γ0-Li2MgSiO4: theory against experiment

Volume
- calculated, r²SCAN: 10.42 Å³/atom
- experiment: 10.51 Å³/atom (diffraction)